Computed values

When MgLa2 [I4/mmm] (P = 4.5 GPa) is calculated with BEEF-vdW, the density of states within about 0.2 eV of the Fermi energy is 1.155 states/eV per atom and the mean Fermi speed is 3.465 10⁵ m/s. We ran PBEsol+SOC on D019 WIr3 [P63/mmc] (remark: doubtful) and found that its density of states within about 0.2 eV of the Fermi energy is 0.609 states/eV per atom. We ran DFT-HSE06 on Sc3RuIr2Al3 [P-62m] (uniaxially strained by -3.6% along [0001]) and found that its density of states within about 0.2 eV of the Fermi energy is 0.609 states/eV per atom. We ran LAK on TiCr5Ge2 [P-4m2] (P = 12 GPa) and found that its density of states within about 0.2 eV of the Fermi energy is 0.605 states/eV per atom. We ran SCAN on cubic perovskite BaNbO3 [Pm-3m] (at 12 GPa) and found that its density of states within about 0.2 eV of the Fermi energy is 0.236 states/eV per atom. We ran r2SCAN+SOC on LiTiHf2O6 [I4/m] and found that its density of states within about 0.2 eV of the Fermi energy is 0.361 states/eV per atom. When NbMo [Pm-3m] (uniaxially strained by -3% along [110]) is calculated with DFT-r2SCAN, the density of states within about 0.2 eV of the Fermi energy is 0.561 states/eV per atom, the mean Fermi speed is 8.526 10⁵ m/s, the E(ε) − E(0) is 10.03 meV per atom and the longitudinal stress in uniaxial tension (+) or compression (−) is -6.029 GPa. We ran DFT-PBEsol on CaPdSn2 [Cmcm] (P = 2 GPa) and found that its density of states within about 0.2 eV of the Fermi energy is 0.337 states/eV per atom. We ran TM on TaCo3Al2 [P4/mmm] and found that its density of states within about 0.2 eV of the Fermi energy is 0.470 states/eV per atom. We ran rSCAN on TiAl5TaRe2 [Cm] and found that its density of states within about 0.2 eV of the Fermi energy is 0.487 states/eV per atom. We ran DFT-r2SCAN on SrPt2B2 [Fddd] and found that its density of states within about 0.2 eV of the Fermi energy is 0.409 states/eV per atom. When Ti3NbMn4 [Pmmm] is calculated with DFT-r2SCAN, the density of states within about 0.2 eV of the Fermi energy is 0.919 states/eV per atom. When Rh3Te4 [R-3m] is calculated with OFR2, the density of states within about 0.2 eV of the Fermi energy is 0.772 states/eV per atom. When LaCoAl6 [P4/mmm] is calculated with DFT-HSE06, the density of states within about 0.2 eV of the Fermi energy is 0.354 states/eV per atom. We ran HSE03 on TmMn2Ge2 [I4/mmm] and found that its density of states within about 0.2 eV of the Fermi energy is 0.407 states/eV per atom, its spin polarization near the Fermi level is -30.43 % and its highest spin moment of any atom is 3.579 μB. Experimentally, it has an ordered moment of 6.63 μB (polycrystal, for Tm, 2 K, neutron powder diffraction). When Ta2Al3 [Cmcm] (P = 15 GPa) is calculated with optB88-vdW, the density of states within about 0.2 eV of the Fermi energy is 0.535 states/eV per atom. We ran DFT (LDA) on AgCuPS4 [I-4] (biaxially strained by +1.5% in the (001) plane) (remark: doubtful: the average over energy may be far from the value at the Fermi level itself, and can even change the other way) and found that its density of states within about 0.2 eV of the Fermi energy is 0.599 states/eV per atom. We ran rSCAN on Al5N2PAs2 [R3m] and found that its density of states within about 0.2 eV of the Fermi energy is 0.037 states/eV per atom. We ran DFT-HSE06 on HfAu5 [Cmmm] and found that its density of states within about 0.2 eV of the Fermi energy is 0.360 states/eV per atom. We ran DFT-PBEsol on ReFe [Pmma] (on the lattice of MnFe) and found that its density of states within about 0.2 eV of the Fermi energy is 0.763 states/eV per atom and its mean Fermi speed is 4.783 10⁵ m/s. When BaRu2SiP [I4mm] is calculated with DFT-PBEsol, the density of states within about 0.2 eV of the Fermi energy is 0.395 states/eV per atom. When Y2Ag2Cd3 [C2/m] (in the Y2Ag2Al3 lattice) is calculated with DFT-HSE06, the density of states within about 0.2 eV of the Fermi energy is 0.567 states/eV per atom. We ran DFT-HSE06 on Ni5In3 [Cmmm] (+1.6% biaxial strain in the (010) plane) (remark: doubtful: the k-mesh, or the interpolation on it, may be too coarse) and found that its density of states within about 0.2 eV of the Fermi energy is 0.394 states/eV per atom. When MnPt2Ni4 [C2/m] is calculated with DFT-HSE06, the density of states within about 0.2 eV of the Fermi energy is 0.320 states/eV per atom, the spin polarization near the Fermi level is -30.31 % and the highest spin moment of any atom is 4.149 μB. When Nb2Rh [Fmmm] is calculated with HISS, the density of states within about 0.2 eV of the Fermi energy is 0.762 states/eV per atom, the mean Fermi speed is 5.127 10⁵ m/s, the G_Hill is 44.63 GPa, the VRH Young's modulus is 125.5 GPa, the νH is 0.407 and the longitudinal sound speed in the polycrystalline material is 5.377 km/s. We ran r2SCAN+rVV10 on Sc4PbAsTe2 [P2/m] and found that its density of states within about 0.2 eV of the Fermi energy is 0.363 states/eV per atom. We ran DFT (LDA) on Fe2Co3PtNi2 [Pmm2] and found that its density of states within about 0.2 eV of the Fermi energy is 0.986 states/eV per atom, its spin polarization near the Fermi level is -49.95 % and its highest spin moment of any atom is 2.664 μB. We ran DFT-PBEsol on U2CoC2 [I4/mmm] and found that its density of states within about 0.2 eV of the Fermi energy is 1.372 states/eV per atom, its C11 is 231.7 GPa, its C12 is 215.8 GPa, its C13 is 88.72 GPa and its C44 is -8.55 GPa. We ran rSCAN on RuSn2 [I4/mcm] (uniaxially strained by -1.6% along [100]) and found that its density of states within about 0.2 eV of the Fermi energy is 0.570 states/eV per atom. We ran DFT-PBEsol on VTiCN [R3m] (in the VHfCN lattice) and found that its density of states within about 0.2 eV of the Fermi energy is 0.502 states/eV per atom and its mean Fermi speed is 3.768 10⁵ m/s. We ran r2SCAN-L on IrNi5 [Cmmm] and found that its density of states within about 0.2 eV of the Fermi energy is 1.424 states/eV per atom, its spin polarization near the Fermi level is -51.58 % and its highest spin moment of any atom is 0.712 μB. We ran DFT-r2SCAN on LaAuO3 [Pm-3m] and found that its density of states within about 0.2 eV of the Fermi energy is 0.148 states/eV per atom.